Computed values

Compound	Symmetry	System	Method	Remark	Result	lab value
MnFeCo3Ni3	P-4m2	-	r2SCAN+rVV10	-	total magnetic moment per atom 1.66 μ_B/atom	-
wurtzite indium phosphide	-	-	LAK	-	elastic stiffness c13 34.68 GPa; elastic stiffness c33 143.0 GPa; elastic stiffness c44 24.43 GPa; polycrystalline Poisson's ratio ν (Hill average) 0.310; empirical Vickers hardness estimate 4.365 GPa; v$_{L}$ (polycrystal) 4.811 km/s	InP (F-43m): Poisson's ratio = 0.36, longitudinal speed of sound = 5.16 km/s; InP (sphalerite, F-43m): Knoop hardness = 535 kgf/mm² (H15 load)
GaBP2	P-4m2	-	DFT-PBEsol	without LO-TO splitting	highest Γ-point phonon frequency 675 cm^-1	-
BaPbNb$_{2}$O$_{6}$	Fm$\bar{3}$m	-	DFT-PBEsol	-	polycrystalline Poisson's ratio ν (Hill average) 0.345; v$_{L}$ (polycrystal) 6.000 km/s; isotropic aggregate V$_{S}$ 2.920 km/s; Debye temperature derived from elastic moduli 411.5 K	-
GeSi$_{2}$O$_{6}$	C222	+3% [001] uniaxial strain, lateral dimensions fixed	MACE-MPA-0 (machine-learned potential)	-	energy relative to the unstrained structure 6.772 meV per atom; uniaxial stress (tension positive) 4.800 GPa	-
TaNbO$_{5}$	P2/m	sheared by +3.38% between the [010] and [100] axes	HSE06@PBE	doubtful: the cells may differ in a second way, such as a distortion that only some of them made, so their differences needn't come from the stated change	computed energy band gap 3.86 eV	-
zinc-blende SiGe	F-43m	-	HSE06@PBE	-	computed minimum vertical band gap 2.433 eV	-
ordered InAl$_{0.5}$Ga$_{0.5}$O$_{3}$	Cm	-	PET-OMat-S (machine-learned potential)	-	mean atomic volume 12.2 Å3/atom	-
Pb$_{9}$TiO$_{11}$	P4	-	PBE+D3(BJ)	-	unit-cell edge length a 9.079 Å; length of lattice vector c 4.698 Å; ρ 8.956 g/cm3; average nearest-neighbor distance 2.210 Å; shortest Pb–X distance (X in the first shell) 2.314 Å; first-shell Pb bond distance (max.) 2.432 Å	-
B20 CoSi	P213	-	GFN1-xTB (tight binding)	-	v$_{L}$ (polycrystal) 6.840 km/s; isotropic aggregate V$_{S}$ 3.441 km/s; Debye temperature derived from elastic moduli 509.1 K	Debye temperature = 625 K (single crystal, from elastic constants, from measured low-temperature elastic constants)
La$_{2}$ScAl$_{3}$O$_{9}$	Cmmm	-	DFT-PBE	-	hole effective mass (harmonic mean over directions) 0.867 mₑ	-
ordered NaLiTe$_{0.5}$Se$_{0.5}$	R3m	-	DFT-PBEsol	doubtful	hole effective mass (harmonic mean over directions) 0.594 mₑ	-
FeCo$_{2}$NiGe$_{8}$	P4/mmm	at a pressure of 4 GPa	DFT-PBEsol	-	computed energy band gap 0.00 eV	-
Mn2AlAs3	P-6m2	at 3 GPa	DFT-PBE	-	D(E) averaged from about 0.2 eV below to about 0.2 eV above E$_{F}$ 0.739 states/eV per atom; spin polarization near E$_{F}$ -29.24 %; highest spin moment of any atom 2.644 μ_B	-
CuPt-type In$_{0.5}$Al$_{0.5}$P	-	+2.25% [11$\bar{2}$0] uniaxial strain, lateral dimensions fixed	GFN1-xTB (tight binding)	-	energy relative to the unstrained structure 4.032 meV per atom; uniaxial stress (tension positive) 2.378 GPa	-
Mg$_{2}$CuZnO$_{4}$	P4mm	same cell size and shape as Mg$_{2}$CdZnO$_{4}$	AM05	-	D(E) averaged from about 0.2 eV below to about 0.2 eV above E$_{F}$ 0.435 states/eV per atom; highest spin moment of any atom 0.001 μ_B	-